Calculated properties

Task: estimate the PBE result for Cd2CuO3 (Immm) (+0.5% biaxial strain in the (100) plane).
Answer: N(E) within ~0.2 eV of E_F 0.138 states/eV per atom

Task: estimate the PBE+D3(BJ) result for TaSnSe4 (P-3m1).
Answer: cell volume per atom 23.3 A^3/atom

Q: What does PBE give for Ni2CuSn (Ama2) (biaxially strained by +1.2% in the (001) plane)?
A: The N(E) within ~0.2 eV of E_F is 0.602 states/eV per atom.

Task: estimate the PBE result for Pd2PtNi5 (Cmmm).
Answer: N(E) within ~0.2 eV of E_F 1.537 states/eV per atom, spin polarization near E_F -72.78 % and largest atomic spin magnetic moment 0.787 μ_B

Q: What does r²SCAN+SOC give for ordered PbGe0.5Sn0.5 (P3m1)?
A: The N(E) within ~0.2 eV of E_F is 0.295 states/eV per atom.

Task: estimate the PBE result for TiSe2 (Fm-3m) (at 2 GPa).
Answer: D_calc 5.479 g/cm³, mean distance to the closest neighbouring atom 2.726 Å and shortest Ti nearest-neighbor distance 2.726 Å
In experiments on TiSe2 (hexagonal, P-3m1) at ambient pressure, the density is 5.26 g/cm³.

Q: What does PBE give for NaO (P-62m)?
A: The cell volume per atom is 12.8 A^3/atom.
When it is measured, the volume is 12.40 Å³/atom (diffraction).

Task: estimate the PBE result for K2NaCl3 (I4/mmm) (-2% biaxial strain in the (001) plane).
Answer: harmonic mean of the directional hole effective masses 1.827 m0, strain energy E_s 4.805 meV atom⁻¹ and average of the two in-plane principal stresses (tension taken as positive) -1.021 GPa

Q: What does MS2 give for La2YLuO6 (Pm)?
A: The calculated E_g^dir is 4.294 eV.

Q: What does PBE+D3 give for ordered Sn0.75Si0.25 (P3m1) (biaxially strained by -1% in the (0001) plane)?
A: The cell volume per atom is 31.4 A^3/atom.

Task: estimate the optB88-vdW result for BaLaFe2O6 (Fm-3m) (ferromagnetically ordered).
Answer: magnetization M 0.66 Bohr magnetons per atom

Q: What does optB86b-vdW give for calcite-type VBO3 (ISPIN = 1) (remark: doubtful: it includes the strain energy of another functional's geometry)?
A: The ΔE with respect to the FM-initialized state is 719.5 meV per V atom.

Task: estimate the r²SCAN0 result for ZnSiN2 (P3m1).
Answer: calculated E_g 2.88 eV

Task: estimate the revPBE result for ordered Ge1.5Si1.5N4 (Pm) (+2.25% biaxial strain in (001), no Poisson relaxation).
Answer: calculated E_g 2.91 eV

Q: What does SevenNet-0 (machine-learned potential) give for GaIn7N8 (Pmm2)?
A: The ΔH_f is 0.00 eV/atom.

Task: estimate the PBE result for Pt4Pd (R-3m) (+0.8% biaxial strain in the (0001) plane).
Answer: N(E) within ~0.2 eV of E_F 1.902 states/eV per atom, strain energy E_s 1.889 meV atom⁻¹ and average of the two in-plane principal stresses (tension taken as positive) 2.326 GPa

Q: What does PBEsol give for a sheet of TaS2 (remark: without LO-TO splitting)?
A: The highest phonon wavenumber at q = 0 (without LO–TO splitting) is 394 cm-1.

Q: What does r²SCAN give for SnSi3C4 (P-43m) (+0.8% uniaxial strain along [111])?
A: The electron effective mass is 0.50 m0.

Q: What does PBE give for NbVZn6 (P4/mmm) (biaxially strained by +3% in the (001) plane)?
A: The strain along the (001) plane normal is -2.931 %.

Q: What does HSE06 give for LiAgSe (F-43m) (same cell size and shape as LiAgS)?
A: The calculated E_g^dir is 1.405 eV.

Q: What does rev-vdW-DF2 give for Sn2OF2 (C2/m) (biaxially strained by +1.6% in the (100) plane)?
A: The strain energy E_s is 0.675 meV atom⁻¹ and the average of the two in-plane principal stresses (tension taken as positive) is 0.633 GPa.

Task: estimate the PBE result for Co10BGe6 (P-31m).
Answer: largest atomic spin magnetic moment 0.640 μ_B

Task: estimate the PBEsol result for Mg2ZrTiO6 (P4/mmm) (remark: doubtful).
Answer: harmonic mean of the directional hole effective masses 1.649 m0

Task: estimate the PBE result for Cs2Au2Br3Cl3 (Fmm2) (biaxially strained by -1.2% in the (100) plane).
Answer: average of the two in-plane principal stresses (tension taken as positive) -0.256 GPa

Task: estimate the vdW-DF-cx result for bronze-phase TiO2.
Answer: electron effective mass 1.98 m0
As measured, TiO2 (anatase, I41/amd) has an electron mass of 1 m_e (approximate).

Q: What does PBE0 give for a sheet of ordered W0.5Mo0.5S2?
A: The ionisation energy is 6.63 eV.

Task: estimate the PBEsol result for CaIn2SiGe (I4mm).
Answer: ΔH_f -0.13 eV/atom

Task: estimate the PET-OMat-S (machine-learned potential) result for Fe5NiTe6 (P-3m1).
Answer: C44 31.90 GPa, Poisson's ratio (Hill) 0.117, polycrystalline P-wave velocity 3.142 km/s, S-wave velocity of the polycrystalline material 2.069 km/s and θ_D from elastic constants 256.1 K

Task: estimate the HSE06@PBE result for A-type Y2O3 (P-3m1).
Answer: calculated E_g 5.92 eV
As measured, Y2O3 (Ia-3) has a band gap of 5.6 eV (approximate).

Task: estimate the r²SCAN+D3(BJ) result for Pt3Se2Te4 (C2/m) (C2/m configuration, 39% heteroatomic pairs).
Answer: calculated E_g 0.00 eV

Q: What does PBE+D3(BJ) give for ordered In0.5Ga0.5S (P-6m2) (uniaxial strain ∥ [0001]: -3.6%, transverse dimensions constant)?
A: The mean distance to the closest neighbouring atom is 2.435 Å, the distance from gallium to the closest atom in its first coordination shell is 2.376 Å and the longest Ga–neighbour distance in the first coordination sphere is 2.433 Å.

Q: What does PBEsol give for Pb3ZrTi2O9 (Pmm2) (+1.5% uniaxial strain along [100])?
A: The calculated E_g is 2.02 eV.